At the WC level, CsKCa2Bi2 (P4mm, #99) shows a calculated direct band gap of 0.987 eV.
At the HSE06+D3 level, C6H18N8O6S2 (P-1, #2) ((001) plane strained biaxially by -1.2%) shows a calculated direct band gap of 4.314 eV, a strain energy per atom of 0.560 meV/atom and a mean in-plane stress σ_∥ (positive = tensile) of -0.519 GPa.
At the HSE06+D3 level, alpha-CO (P213) (at 2 GPa) shows a calculated direct band gap of 7.519 eV.
According to DD-RSH-CAM, Cu2CdHfSe4 (I-42m, #121) (+0.5% uniaxial strain parallel to [001]) has a calculated direct band gap of 2.459 eV.
At the HSE06 level, Tl2YBiS4 (P2/m, #10) (using the K2YBiS4 cell parameters) shows a calculated direct band gap of 1.814 eV.
At the r2SCAN level, KAcFeH6 (P3m1) shows a calculated direct band gap of 1.840 eV.
At the M06-SX level, Rb2LiAsF6 (Fm-3m, #225) (-1.2% uniaxial strain parallel to [001]) shows a calculated direct band gap of 6.915 eV.
At the DD-PBE0 level, GeH3BCl5AsSi (P21/m, #11) (at 1 GPa) shows a calculated direct band gap of 4.909 eV.
At the HSE06 level, Ta2Co2AlAs (I-42d, #122) shows a calculated direct band gap of 1.295 eV.
At the r²SCAN+D3(BJ) level, BiN2F5 (Immm, #71) ((100) plane strained biaxially by -1.5%) shows a calculated direct band gap of 2.987 eV.
According to DD-RSH-CAM, SnH2F2 (C2/c, #15) (at 1 GPa) has a calculated direct band gap of 8.475 eV.
At the GW (G₀W₀@r²SCAN) level, Hf2TeSH2Br2 (Pm) shows a calculated direct band gap of 2.749 eV and a median energy of optical excitations of 6.327 eV.
According to PBEsol, NaPbLaBr6 (P3, #143) has a calculated direct band gap of 3.121 eV.
According to GW (G₀W₀@r²SCAN), ZnAl4As4S (R3m) (-3.6% biaxial strain in the (0001) plane, other dimensions held) has a calculated direct band gap of 2.583 eV.
At the HSE12s level, TiRuRhAl (F-43m) shows a calculated direct band gap of 0.549 eV.
According to HISS, FeSi-type RuSi ((111) plane strained biaxially by -0.75%) has a calculated direct band gap of 1.091 eV. In experiments on unstrained RuSi (P213), the band gap is 0.26 eV (electrical transport).